Simulation summary

r²SCAN+D3(BJ) predicts that Sc6S2Se2Te5 (C2/m) (remark: doubtful) has an electron effective mass of 0.60 m_e. SevenNet-l3i5 (machine-learned potential) predicts that Y6ScGaN8 (P2/m) (remark: without LO-TO splitting) has a highest zone-center phonon of 579 cm-1. Experimentally, unstrained Fe3O4 (spinel, Fd-3m) has a saturation moment per atom of 0.6 μB. r2SCAN gives magnetite (Fe3O4) (Fd-3m) (-1% uniaxial strain along [110]) a magnetic moment of 0.57 μB/atom. r2SCAN predicts that Ba2 Mg1 O6 Se1 (#225) has an electron effective mass of 0.33 m_e. r2SCAN predicts that Ni2 O6 Sc1 Ta1 (#146) has a calculated smallest direct gap of 2.617 eV. r2SCAN predicts that Cs1 K1 Pd1 Si2 (#156) (on the lattice of CsRbPdSi2) has a shear modulus (Hill average) of 7.94 GPa, a Young's modulus (Hill average) of 20.64 GPa, an elastic constant C11 of 16.36 GPa, an elastic constant C12 of 6.96 GPa and an elastic constant C13 of 2.39 GPa. rev-vdW-DF2 gives Nb2Zr2CN3 (R-3m) a volume of 11.6 Å³/atom. MACE-MPA-0+D3(BJ) (machine-learned potential) gives Hf1 Pt2 S6 (#12) a lowest optical phonon at the zone centre (negative if imaginary) of 36.18 cm⁻¹. HSE12s gives B2 Mn5 (#15) (+1% uniaxial strain along [010]) (remark: doubtful: the result may owe much to the strain of another method's geometry) a density of states within about 0.4 eV of the Fermi level of 0.330 states/eV per atom, a spin polarisation near the Fermi level of -31.10 % and a largest spin moment on one atom of 3.422 μB. r2SCAN predicts that Ge2 La1 Pt1 (#63) (+2.4% uniaxial strain along [010]) has a calculated band gap of 0.00 eV. HSE06 gives La3Au3Bi4 (I-43d) (at 2 GPa) a lattice constant a of 10.27 Å, a density of 11.32 g/cm³, a mean distance to the nearest neighbour of 2.966 Å, a shortest distance from Au to its first shell of neighbours of 2.890 Å, a longest distance from Au to its first shell of neighbours of 3.143 Å and a change in volume of -2.575 %. When Ge2 Mn6 Sn4 Y1 (P6/mmm) is measured, a = 5.399, c = 8.68 Å (295 K, powder XRD). PBE predicts that Ge2 Mn6 Sn4 Y1 (#191) has a lattice constant a of 5.347 Å and a lattice constant c of 8.715 Å. PBEsol predicts that Ca1 Ge1 Pd1 (#14) (remark: without LO-TO splitting) has a highest zone-center phonon of 249 cm-1. HSE06 gives Se3 Te1 Ti2 (#156) a calculated band gap of 0.34 eV. In the lab, O1 S1 Zr1 (P213) shows a volume of 15.40 Å³/atom (diffraction). HSE06+D3(BJ) gives O1 S1 Zr1 (#62) a volume of 15.8 Å³/atom. r2SCAN predicts that K1 Li1 O2 Zn1 (#12) (+2.4% uniaxial strain along [001]) has a calculated smallest direct gap of 2.835 eV. r2SCAN gives Hf1 Mo2 N2 Ti1 (#6) (+4.5% shear strain between [001] and [010]) a density of states within about 0.2 eV of the Fermi level of 0.433 states/eV per atom, an energy relative to the unstrained cell of 13.04 meV/atom and a shear stress of 7.261 GPa. r2SCAN predicts that Au2 Li7 (#162) has a density of states within about 0.2 eV of the Fermi level of 0.312 states/eV per atom. HSE06 gives As4 Nb2 Si4 Ta1 W1 (#107) a formation energy of -0.55 eV/atom. PBEsol predicts that Lu1 O1 Si1 (#166) (+3.38% shear strain between [11-20] and [1-100]) has an electron effective mass of 0.27 m_e. r²SCAN+D3(BJ) gives At2 Cl1 La1 (#160) a calculated smallest direct gap of 2.418 eV. PBEsol predicts that Cu1 La4 O7 (#12) (at 5 GPa) has a volume of 14.3 Å³/atom. vdW-DF-cx gives Pt1 S3 Se1 Sn1 (#6) (remark: doubtful: it includes the strain energy of another functional's geometry) a formation energy of -0.58 eV/atom. WC gives PdNi2 (P-3m1) a density of states within about 0.2 eV of the Fermi level of 1.641 states/eV per atom, a mean Fermi velocity of 2.592 10⁵ m/s, a spin polarisation near the Fermi level of -76.90 % and a largest spin moment on one atom of 0.769 μB.